DFT results

Q: What does PBEsol give for the (11-20) surface of TiMoN2 in P-6m2 (8.5 Å film)?
A: The mean distance to the nearest neighbour is 2.061 Å, the distance between the film's outermost nuclei is 7.021 Å and the shortest distance between two atoms is 1.966 Å.

Q: What does PBEsol give for Heusler ScCu2In (1 1 0) in Fm-3m, No. 225 (11.2 Å thick film)?
A: The surface energy is 1.53 J/m2.

Task: estimate the LDA result for B2 ZrRu (1 1 0) (9.1 Å thick film) (remark: doubtful: it includes the strain energy of another functional's geometry).
Answer: surface energy 2.45 J/m2

Q: What does PET-OMat-S (machine-learned potential) give for trigonal Zn4S3Te in P3m1, No. 156?
A: The shear modulus (Hill average) is 28.32 GPa, the Young's modulus (Hill average) is 73.13 GPa, the elastic constant C11 is 95.24 GPa, the elastic constant C12 is 40.05 GPa, the elastic constant C13 is 34.76 GPa and the elastic constant C33 is 116.7 GPa.

Q: What does PBE give for the (10-10) surface of layered hexagonal AlN in P63/mmc (8.6 Å film)?
A: The surface energy is 1.86 J/m2.

Experimentally, Si3N4 (phase not stated) has a mean surface energy of 1.8 J/m² (clean powder surface).
Task: estimate the PET-OMAD-S+D3(BJ) (machine-learned potential) result for beta-Si3N4 (0001) (5.9 Å thick film).
Answer: surface energy 3.12 J/m2

Task: estimate the PBEsol result for triclinic RbAuI2Br in P-1, No. 2.
Answer: volume 37.0 Å³/atom

Measurements on Fe3Pt (Pm-3m) find an ordered moment of 2.7 μB (for Fe).
Task: estimate the PBE result for L12 Fe3Pt in Pm-3m.
Answer: density of states within about 0.2 eV of the Fermi level 1.007 states/eV per atom, spin polarisation near the Fermi level -64.55 % and largest spin moment on one atom 2.682 μB

Task: estimate the r2SCAN+rVV10 result for tetragonal HfZr2TiO8 in I-42m, No. 121.
Answer: energy of formation -3.76 eV/atom

As measured, undoped SiO2 (amorphous, fused silica) has a band gap of 9.0 eV (298 K).
Task: estimate the PBEsol result for a Ga dopant on a Si site (site 2 of 3) in monoclinic SiO2 in C2, No. 5 (1 of 8 replaced).
Answer: computed widest gap near the Fermi level 5.161 eV and computed gap between filled and empty levels 0.000 eV

Task: estimate the PBE result for tetragonal MgAg3 in I4/mmm, No. 139.
Answer: computed band gap 0.00 eV

Task: estimate the PBEsol result for monoclinic Nb2Cr2CN (0 1 0) in P2_1/m, No. 11 (7.6 Å thick film) (remark: doubtful).
Answer: mean distance to the nearest neighbour 2.006 Å, distance between the film's outermost nuclei 6.275 Å and shortest distance between two atoms 1.891 Å